Computed values

MACE-MPA-0 (machine-learned potential) gives monoclinic AuBiO2 (No. 12) a mean atomic volume of 19 Å³/atom.
r2SCAN+SOC gives monoclinic Ti2WAl3 (No. 10) a mean atomic volume of 16 Å³/atom.
MS2 predicts that hexagonal ZrV2B6 (No. 191) (fixed NbV2B6 cell) has a calculated band-gap energy of 0.0 eV.
DFT-LDA predicts that trigonal Hg4SSeTe2 (No. 156) has a softest optical mode frequency at q = 0 (negative if unstable) of 16.42 cm⁻¹.
DFT (PBEsol) predicts that hexagonal Li3AgTe (No. 176) (remark: without LO-TO splitting) has an ω_max(Γ) of 342 cm⁻¹.
vdW-DF2 predicts that triclinic TaNbW2Mo8 (No. 2) has a calculated band-gap energy of 0.0 eV.
PBEsol+SOC predicts that trigonal ScMn3Pb2 (No. 164) (remark: not the ground state) has a net magnetic moment μ of 1.0 Bohr magnetons per atom.
HISS gives Ta3Mo2WB6 (C2) a N(E) within ~0.4 eV of EF of 0.267 states/eV per atom.
rev-vdW-DF2 predicts that tetragonal AgCuAsO4 (No. 82) (remark: doubtful: it includes the strain energy of another functional's geometry) has a ΔEf of -0.8 eV/atom.
SG4 gives trigonal Ti5MoC3N3 (No. 156) a mean atomic volume of 10 Å³/atom.
RPA@r2SCAN gives tetragonal ZrV3N4 (No. 139) a ΔEf of -1.2 eV/atom.
hybrid DFT (HSE06) predicts that orthorhombic Sr4BiMoH4 (No. 65) has a VRH Poisson's ratio of 0.294, a vL (polycrystal) of 3.363 km/s, a transverse acoustic velocity vT in polycrystalline form of 1.817 km/s and a Debye temperature (elastic) of 210.6 K.
r2SCAN+D3(BJ) gives BeSe (P-3m1) a D_calc of 3.999 g/cm3, an average nearest-neighbour interatomic distance of 2.221 Å, a length of lattice vector a of 3.638 Å, a unit-cell edge length c of 6.375 Å and a ⟨dNN⟩ (Se site, 4-fold coordination) of 2.244 Å. Experimentally, BeSe (sphalerite, F-43m) has a density of 4.315 g/cm³.
hybrid DFT (HSE06) gives CsRb2Bi (Fm-3m) a ΔEf of -0.4 eV/atom.
DFT (PBEsol) predicts that B2Ga2Al3P7 (R3m) (on the lattice of B2Ga2Al3As7) (remark: without LO-TO splitting) has an ω_max(Γ) of 646 cm⁻¹.
HSE06+D3(BJ) predicts that trigonal VWS3Se (No. 156) has a mean atomic volume of 17 Å³/atom.
vdW-DF3-opt2 predicts that rhombohedral BiAlF6 (No. 148) (remark: doubtful: it relaxed to a cell whose proportions differ from the given one's by over 8%; without LO-TO splitting) has an ω_max(Γ) of 568 cm⁻¹.
DFT (PBEsol) predicts that tetragonal Cs2AlF5 (No. 123) has a static εr of 6.
GW (G0W0@r2SCAN) gives Cs3Bi2Br9 perovskite (+3% biaxial strain parallel to (0001), zero out-of-plane strain) a calculated smallest direct gap of 4.334 eV. Measurements on unstrained Cs3Bi2Br9 (layered vacancy-ordered triple perovskite, P-3m1) find an optical gap of 2.58 eV (powder, 300 K, diffuse reflectance).
HSE12s gives trigonal VInSbF6 (No. 143) a calculated band-gap energy of 3.0 eV.
HISS gives monoclinic GeSiCSn (No. 9) (pressure: 5 GPa) a calculated smallest direct gap of 0.716 eV.
DFT (PBEsol) predicts that tetragonal LiCa2NSe (No. 123) (remark: without LO-TO splitting) has an ω_max(Γ) of 571 cm⁻¹.
DFT (PBEsol) predicts that monoclinic Rb6H4IBr (No. 12) has a ΔEf of -0.7 eV/atom.
PBEsol+DMFT gives cubic LaPd2 (No. 227) a calculated band-gap energy of 0.0 eV.
rVV10 gives trigonal Rh4S3OCl4 (No. 156) a D_calc of 4.918 g/cm3, an average nearest-neighbour interatomic distance of 2.302 Å, a length of lattice vector a of 6.763 Å, a unit-cell edge length c of 5.674 Å and a mean first-shell distance at the Rh site of 2.371 Å.
QSGW gives 1T-HfS2 (P-3m1) (+1.5% biaxial strain in the (0001) plane) a calculated smallest direct gap of 3.234 eV.
MGGAC predicts that tetragonal Sr4MgO5 (No. 139) has a conduction-band effective mass of 0.59 m₀.
DFT (PBEsol) predicts that hexagonal In3AlO6 (No. 187) (remark: without LO-TO splitting) has an ω_max(Γ) of 734 cm⁻¹.
EAM (force field) gives tetragonal Zr2TiAg (No. 131) a mean atomic volume of 21 Å³/atom.
vdW-DF2 gives rhombohedral RbBiSe2 (No. 166) a conduction-band effective mass of 0.17 m₀.
DFT-LDA gives ZrCuSn (P-6m2) a N(E) within ~0.2 eV of EF of 0.448 states/eV per atom.
TM predicts that tetragonal La2O (No. 123) has a mean atomic volume of 23 Å³/atom.